DFT results

crystal, symmetry, case, theory, volume [Å³/atom], experimental value
layered LiTiO2, -, +1.6% uniaxial strain along [1-100], PET-MAD-S 1.6 (machine-learned potential), 9, -
LiCaInF6, P-31c, -, MACE-MPA-0 (machine-learned potential), 14, -
LiZn, Fd-3m, -, DFT-PBE, 15, volume 15.14 Å³/atom (diffraction)
TlCr3F10, Fm-3m, -, PBE+U, 12, -
PtCuAl3, P3m1, -, DFT-r2SCAN, 15, -
TiInO3, R3c, -, DFT (LDA), 11, -
Ni3Cu3Sn2, Pm, -, DFT-r2SCAN, 13, -
PtPd5, Pmmm, -, DFT-PBE, 15, -